Crystal & Space group & Case & Functional & Remark & Result & experiment \\
\hline
ordered In0.25Al0.75N & No. 38 & -0.8% uniaxial strain along [100] & PBEsol on HSE06 bands + spin-orbit coupling & - & one-third of the trace of the electron mobility tensor at 300 K 1028 cm²/(V s); electron mobility along the stress direction at 300 K 932.3 cm²/(V s); average electron mobility perpendicular to the stress at 300 K 1076 cm²/(V s); one-third of the trace of the hole mobility tensor at 300 K 77.19 cm²/(V s); hole mobility along the stress direction at 300 K 174.2 cm²/(V s); mean hole mobility transverse to the applied stress at 300 K 28.66 cm²/(V s) & - \\
Ga2Te3 & Imm2 & - & PBEsol on HSE06 bands + spin-orbit coupling & - & one-third of the trace of the electron mobility tensor at 300 K 242.2 cm²/(V s); one-third of the trace of the hole mobility tensor at 300 K 43.10 cm²/(V s) & Ga2Te3 (sphalerite, F-43m): electron mobility 50 cm²/(V s) (300 K); Ga2Te3 (α, F-43m): hole mobility 50 cm²/(V s) (300 K, p-type) \\
rock-salt magnesium selenide & - & -3% uniaxial strain along [111] & PBEsol on HSE06 bands + spin-orbit coupling & - & one-third of the trace of the electron mobility tensor at 300 K 147.6 cm²/(V s); electron mobility along the stress direction at 300 K 136.9 cm²/(V s); average electron mobility perpendicular to the stress at 300 K 152.9 cm²/(V s); one-third of the trace of the hole mobility tensor at 300 K 48.29 cm²/(V s); hole mobility along the stress direction at 300 K 97.89 cm²/(V s); mean hole mobility transverse to the applied stress at 300 K 23.48 cm²/(V s) & - \\
chalcopyrite MgSiP2 & I-42d & -0.75% uniaxial strain along [001] & PBEsol on HSE06 bands + spin-orbit coupling & - & one-third of the trace of the electron mobility tensor at 300 K 492.1 cm²/(V s); electron mobility along the stress direction at 300 K 431.3 cm²/(V s); average electron mobility perpendicular to the stress at 300 K 522.5 cm²/(V s); one-third of the trace of the hole mobility tensor at 300 K 282.3 cm²/(V s); hole mobility along the stress direction at 300 K 378.7 cm²/(V s); mean hole mobility transverse to the applied stress at 300 K 234.1 cm²/(V s) & - \\
Ge2Si & P-3m1 & - & PBEsol on HSE06 bands + spin-orbit coupling & - & one-third of the trace of the electron mobility tensor at 300 K 900.2 cm²/(V s); electron mobility (⊥ c, 300 K) 937.3 cm²/(V s); mobility of electrons parallel to the c axis at T = 300 K 826.2 cm²/(V s); one-third of the trace of the hole mobility tensor at 300 K 3954 cm²/(V s); μh,ab (300 K) 5376 cm²/(V s); hole mobility along the c axis at 300 K 1109 cm²/(V s) & - \\
ordered YSc0.5In0.5N2 & No. 65 & at 5 GPa & PBEsol on HSE06 bands + spin-orbit coupling & - & one-third of the trace of the electron mobility tensor at 300 K 297.8 cm²/(V s) & - \\
Ba2IrH5 (barium iridium hydride) & No. 107 & - & PBEsol on HSE06 bands + spin-orbit coupling & doubtful & one-third of the trace of the electron mobility tensor at 300 K 17.87 cm²/(V s); electron mobility (⊥ c, 300 K) 17.73 cm²/(V s); mobility of electrons parallel to the c axis at T = 300 K 18.16 cm²/(V s) & - \\
B2PAs & P-4m2 & - & PBEsol on HSE06 bands + spin-orbit coupling & doubtful & one-third of the trace of the electron mobility tensor at 300 K 865.5 cm²/(V s); electron mobility (⊥ c, 300 K) 794.8 cm²/(V s); electron mobility along the stress direction at 300 K 794.8 cm²/(V s); average electron mobility perpendicular to the stress at 300 K 900.8 cm²/(V s); one-third of the trace of the hole mobility tensor at 300 K 2402 cm²/(V s); μh,ab (300 K) 2301 cm²/(V s) & - \\
SSe2Y2 & No. 71 & -3% biaxial strain in the (100) plane & PBEsol on HSE06 bands + spin-orbit coupling & - & one-third of the trace of the electron mobility tensor at 300 K 67.67 cm²/(V s); average in-plane electron mobility at 300 K (strain plane) 52.24 cm²/(V s); electron mobility μe normal to the strain plane at 300 K 98.51 cm²/(V s); one-third of the trace of the hole mobility tensor at 300 K 68.03 cm²/(V s); average hole mobility in the strained plane at 300 K 57.51 cm²/(V s); component of the hole mobility tensor normal to the strained plane at 300 K 89.09 cm²/(V s) & - \\
BGaP2 & No. 160 & +1% biaxial strain in the (10-10) plane & PBEsol on HSE06 bands + spin-orbit coupling & - & one-third of the trace of the electron mobility tensor at 300 K 584.9 cm²/(V s); average in-plane electron mobility at 300 K (strain plane) 657.0 cm²/(V s); electron mobility μe normal to the strain plane at 300 K 440.8 cm²/(V s); one-third of the trace of the hole mobility tensor at 300 K 638.4 cm²/(V s); average hole mobility in the strained plane at 300 K 366.2 cm²/(V s) & - \\
AlGa2NP2 & No. 119 & -2.4% biaxial strain in the (001) plane & PBEsol on HSE06 bands + spin-orbit coupling & - & one-third of the trace of the electron mobility tensor at 300 K 1034 cm²/(V s); average in-plane electron mobility at 300 K (strain plane) 976.2 cm²/(V s); electron mobility μe normal to the strain plane at 300 K 1149 cm²/(V s); one-third of the trace of the hole mobility tensor at 300 K 129.6 cm²/(V s); average hole mobility in the strained plane at 300 K 152.9 cm²/(V s); component of the hole mobility tensor normal to the strained plane at 300 K 83.03 cm²/(V s) & - \\
InGa2N3 (indium gallium nitride) & No. 119 & +3% uniaxial strain along [001] & PBEsol on HSE06 bands + spin-orbit coupling & - & one-third of the trace of the electron mobility tensor at 300 K 2388 cm²/(V s); electron mobility along the stress direction at 300 K 2440 cm²/(V s); average electron mobility perpendicular to the stress at 300 K 2362 cm²/(V s); one-third of the trace of the hole mobility tensor at 300 K 116.7 cm²/(V s); hole mobility along the stress direction at 300 K 102.3 cm²/(V s); mean hole mobility transverse to the applied stress at 300 K 124.0 cm²/(V s) & InGa2N3 (alloy, P63mc): electron mobility 30 cm²/(V s) (film, doped, 300 nm, 1.7e+19 carriers per cm³, in the basal plane, 295 K, Hall mobility, mid-infrared optical Hall effect) \\
ordered Sc0.25Al0.75N & No. 6 & - & PBEsol on HSE06 bands + spin-orbit coupling & - & one-third of the trace of the electron mobility tensor at 300 K 404.6 cm²/(V s) & - \\
AlSiP & P3m1 & -1.5% uniaxial strain along [0001] & PBEsol on HSE06 bands + spin-orbit coupling & - & one-third of the trace of the electron mobility tensor at 300 K 531.8 cm²/(V s); electron mobility along the stress direction at 300 K 443.8 cm²/(V s); average electron mobility perpendicular to the stress at 300 K 575.8 cm²/(V s); one-third of the trace of the hole mobility tensor at 300 K 185.6 cm²/(V s); hole mobility along the stress direction at 300 K 322.1 cm²/(V s); mean hole mobility transverse to the applied stress at 300 K 117.4 cm²/(V s) & - \\
zinc-blende gallium(III) nitride & No. 216 & -1.5% uniaxial strain along [111] & PBEsol on HSE06 bands + spin-orbit coupling & - & one-third of the trace of the electron mobility tensor at 300 K 2010 cm²/(V s); electron mobility along the stress direction at 300 K 1888 cm²/(V s); average electron mobility perpendicular to the stress at 300 K 2071 cm²/(V s); one-third of the trace of the hole mobility tensor at 300 K 157.2 cm²/(V s); hole mobility along the stress direction at 300 K 358.0 cm²/(V s); mean hole mobility transverse to the applied stress at 300 K 56.85 cm²/(V s) & unstrained GaN (zincblende, F-43m): hole mobility 350 cm²/(V s) (300 K); unstrained GaN (β, F-43m): electron mobility 760 cm²/(V s) (300 K) \\
antifluorite distrontium silicide & - & -1.6% biaxial strain in the (001) plane & PBEsol on HSE06 bands + spin-orbit coupling & - & one-third of the trace of the electron mobility tensor at 300 K 78.91 cm²/(V s); average in-plane electron mobility at 300 K (strain plane) 74.35 cm²/(V s); electron mobility μe normal to the strain plane at 300 K 88.03 cm²/(V s); one-third of the trace of the hole mobility tensor at 300 K 25.31 cm²/(V s); average hole mobility in the strained plane at 300 K 26.87 cm²/(V s); component of the hole mobility tensor normal to the strained plane at 300 K 22.20 cm²/(V s) & - \\
ordered Mg0.25Zn0.75O & No. 166 & - & PBEsol on HSE06 bands + spin-orbit coupling & - & one-third of the trace of the electron mobility tensor at 300 K 290.8 cm²/(V s); electron mobility (⊥ c, 300 K) 287.0 cm²/(V s); mobility of electrons parallel to the c axis at T = 300 K 298.3 cm²/(V s) & - \\
Li2PtH4 (lithium platinum hydride) & No. 139 & - & PBEsol on HSE06 bands + spin-orbit coupling & - & one-third of the trace of the electron mobility tensor at 300 K 93.99 cm²/(V s); electron mobility (⊥ c, 300 K) 108.1 cm²/(V s); mobility of electrons parallel to the c axis at T = 300 K 65.81 cm²/(V s) & - \\
BSe (boron monoselenide) & No. 166 & +2% biaxial strain in the (0001) plane & PBEsol on HSE06 bands + spin-orbit coupling & - & one-third of the trace of the electron mobility tensor at 300 K 334.8 cm²/(V s); average in-plane electron mobility at 300 K (strain plane) 365.6 cm²/(V s); electron mobility μe normal to the strain plane at 300 K 273.2 cm²/(V s); one-third of the trace of the hole mobility tensor at 300 K 385.1 cm²/(V s); average hole mobility in the strained plane at 300 K 264.7 cm²/(V s) & - \\
ZnSiN2 & R3m & - & PBEsol on HSE06 bands + spin-orbit coupling & - & one-third of the trace of the electron mobility tensor at 300 K 801.4 cm²/(V s); electron mobility (⊥ c, 300 K) 938.3 cm²/(V s); mobility of electrons parallel to the c axis at T = 300 K 527.6 cm²/(V s); one-third of the trace of the hole mobility tensor at 300 K 52.21 cm²/(V s); μh,ab (300 K) 72.35 cm²/(V s); hole mobility along the c axis at 300 K 11.93 cm²/(V s) & - \\
ZnTiN2 (zinc titanium nitride) & No. 122 & +4.5% biaxial strain in the (001) plane & PBEsol on HSE06 bands + spin-orbit coupling & - & one-third of the trace of the electron mobility tensor at 300 K 83.52 cm²/(V s); average in-plane electron mobility at 300 K (strain plane) 95.82 cm²/(V s); electron mobility μe normal to the strain plane at 300 K 58.93 cm²/(V s); one-third of the trace of the hole mobility tensor at 300 K 20.35 cm²/(V s); average hole mobility in the strained plane at 300 K 25.20 cm²/(V s); component of the hole mobility tensor normal to the strained plane at 300 K 10.66 cm²/(V s) & - \\
ScInCO & P63mc & - & PBEsol on HSE06 bands + spin-orbit coupling & - & one-third of the trace of the electron mobility tensor at 300 K 262.7 cm²/(V s); electron mobility (⊥ c, 300 K) 186.5 cm²/(V s); mobility of electrons parallel to the c axis at T = 300 K 415.1 cm²/(V s); one-third of the trace of the hole mobility tensor at 300 K 65.65 cm²/(V s); μh,ab (300 K) 83.72 cm²/(V s); hole mobility along the c axis at 300 K 29.52 cm²/(V s) & - \\
2H-tungsten disulphide & - & - & PBEsol on HSE06 bands + spin-orbit coupling & - & one-third of the trace of the electron mobility tensor at 300 K 213.7 cm²/(V s); electron mobility (⊥ c, 300 K) 213.3 cm²/(V s); mobility of electrons parallel to the c axis at T = 300 K 214.6 cm²/(V s); electron mobility along the stress direction at 300 K 213.3 cm²/(V s); average electron mobility perpendicular to the stress at 300 K 213.9 cm²/(V s); one-third of the trace of the hole mobility tensor at 300 K 869.5 cm²/(V s) & - \\
Ba2PtSe & R-3m & - & PBEsol on HSE06 bands + spin-orbit coupling & - & one-third of the trace of the electron mobility tensor at 300 K 71.65 cm²/(V s); electron mobility (⊥ c, 300 K) 70.69 cm²/(V s); mobility of electrons parallel to the c axis at T = 300 K 73.57 cm²/(V s); one-third of the trace of the hole mobility tensor at 300 K 43.03 cm²/(V s); μh,ab (300 K) 32.81 cm²/(V s); hole mobility along the c axis at 300 K 63.46 cm²/(V s) & - \\